First-principles data

DFT-HSE06 predicts that Sr$_2$ZnO$_2$Cl$_2$ (space group I4/mmm) has an E$_{form}$ of -2.38 eV per atom.
r²SCAN+rVV10 predicts that CsF3 (space group P4/mmm) has an E$_{form}$ of -1.54 eV per atom.
r²SCAN+rVV10 predicts that PdPt2I6 (space group P21/c) has a net spin moment of 0.00 μB/atom.
PBEsol, quasi-harmonic to first order gives CuBS$_2$ (space group I-42d) an average linear thermal expansion coefficient at 300 K (PBEsol) of 7.5 ×10⁻⁶ K⁻¹, a DFT-PBEsol average linear TEC in the range 300–1000 K of 9.1 ×10⁻⁶ K⁻¹, an average Grüneisen parameter at 300 K (PBEsol) of 1.20 and a thermal pressure coefficient αK_T at 300 K (PBEsol) of 2.80 MPa/K.
DFT-HSE06 gives CaAl$_2$ThO$_6$ (space group R32) a computed lowest direct bandgap of 6.68 eV.
DFT-r2SCAN predicts that TaCoAs (space group Pnma) has an E$_{form}$ of -0.37 eV per atom.
DFT-HSE06 gives HgTeI (space group P2$_1$/c) a computed lowest direct bandgap of 1.01 eV.
DFT-r2SCAN gives corundum-type Ti2O3 (space group R-3c) a volume of 10.3 Å3/atom. In experiments on it, the volume is 10.53 Å³/atom (diffraction).
r²SCAN+rVV10 predicts that Mn2PN3 (space group P31) has an E$_{form}$ of -0.56 eV per atom.
DFT-r2SCAN gives CaFe2P4 (space group I4/mmm) (no spin) an E$_{form}$ of -0.55 eV per atom.
r²SCAN+U predicts that Li$_2$MgNi$_2$O$_5$ (space group Cm) (remark: the magnetic order is undecided) has a maximum on-site magnetic moment of 1.58 μ_B, a saturation magnetization of 0.27 T, a magnitude of the spin polarisation P at the Fermi energy of 100 % and an energy of the lowest non-ferromagnetic order relative to the ferromagnetic state of 0.8 meV per magnetic atom.
DFT-r2SCAN predicts that NiRhP (space group P4/nmm) has a net spin moment of 0.00 μB/atom.